First-principles data

According to HSE06, the (10-10) face of Nb4W3Mo2 in P-3m1 (3.9 Å thick film) has a calculated band gap of 0.0 eV.

According to HSE06, Sc4Cu4Al4InSn3 in Immm has a calculated band gap of 0.0 eV.

According to PBEsol, the (10-10) face of Zr4CN3 in P-3m1 (13.8 Å thick film) has a calculated band gap of 0.0 eV.

According to vdW-DF, nickel monoxide in I4/mmm has a calculated band gap of 0.0 eV. As measured, NiO (rock-salt) has a band gap of 4.0 eV (approximate).

According to HSEsol, SrYAgSe3 in P21/m has a calculated band gap of 1.6 eV.

At the evGW0@PBEsol level, AIS in C2/m shows a calculated band gap of 2.1 eV. As measured, AgInS2 (tetragonal chalcopyrite, I-42d) has a band gap of 1.87 eV.

At the HSE06 level, the (001) face of rock-salt thorium monocarbide in Fm-3m (7.9 Å thick film) shows a calculated band gap of 0.0 eV. In experiments on bulk ThC (Fm-3m), the band gap is 0 eV (a metal, no gap).

At the PBEsol level, the (110) face of MnCoCdSi in P4mm (5.8 Å thick film) shows a calculated band gap of 0.0 eV.

According to HSEsol, Sc6BiO12 in R-3 has a calculated band gap of 0.0 eV.

According to PBEsol, LiYbCu2P2 in P-3m1 has a calculated band gap of 0.0 eV.

At the PBEsol level, the (110) face of ScFeIrRh in F-43m (4.4 Å thick film) shows a calculated band gap of 0.0 eV.

According to r2SCAN+rVV10, the (10-11) face of Ta7Cr6 in R-3m (4.2 Å thick film) has a calculated band gap of 0.0 eV.

According to PBEsol, the (001) surface of Cd2SSe in Pmmn (7.8 Å film) has a calculated band gap of 0.0 eV.

According to HSE12, HfTa5Mo4 in P4/mmm has a calculated band gap of 0.0 eV.

According to HSE12s, the (110) face of Mn2Sn3O8 in C2/m (10.5 Å thick film) has a calculated band gap of 2.7 eV.

According to HISS, the (11-20) face of zirconium(IV) nitride in R-3m (6.8 Å thick film) has a calculated band gap of 2.6 eV. As measured, bulk Zr3N4 (phase not stated) has a band gap of 2.2 eV (approximate value).

According to HSE06, Pb6S2Te3Se in C2 has a calculated band gap of 0.9 eV.

At the HSE06 level, GaAl4P2As3 in Imm2 shows a calculated band gap of 2.1 eV.

According to HSE06, the (0001) surface of NiSn3 in P63/m (4.0 Å film) has a calculated band gap of 0.0 eV.

According to HSE06, Ta4NiP in P4/mcc has a calculated band gap of 0.0 eV.

According to PBEsol, the (010) face of BaAu2SnS4 in I222 (11.5 Å thick film) has a calculated band gap of 1.4 eV.

At the MVS level, AuB in Fmmm shows a calculated band gap of 0.0 eV.

According to GAM, the (100) face of orthorhombic ruthenium diboride (18.5 Å thick film) has a calculated band gap of 0.0 eV. In experiments on bulk RuB2 (Pmmn), the band gap is 0 eV (a metal, no gap).

At the HSE06 level, Rb2Pd3S4 in Fddd shows a calculated band gap of 2.3 eV.

At the HSE06 level, LuS2 in C2/m shows a calculated band gap of 2.9 eV.

At the TM level, the (100) surface of ScHf2Si2 in P4/mbm (10.5 Å film) shows a calculated band gap of 0.0 eV.

According to vdW-DF-cx, a two-dimensional (2D) nanosheet of cadmium(II) chloride in R-3m (2-layer-thick film) has a calculated band gap of 3.8 eV. As measured, bulk CdCl2 (R-3m) has a band gap of 6.4 eV (single crystal, near-normal-incidence reflectance).

At the HISS+SOC level, the (11-20) face of GaAl5 in P-6m2 (5.7 Å thick film) shows a calculated band gap of 0.0 eV.

According to PBEsol, Co2FeAl in I4/mmm has a calculated band gap of 0.0 eV.

According to HSE06+D3(BJ), NbSn2PtTe8 in P2/m has a calculated band gap of 0.0 eV.

According to HSEsol, the (101) face of Zr5RuCo4 in P4/mmm (9.3 Å thick film) has a calculated band gap of 0.0 eV.

At the r2SCAN+rVV10 level, a two-dimensional (2D) nanosheet of WMoS2Te2 in Pm (1-layer-thick film) shows a calculated band gap of 1.4 eV.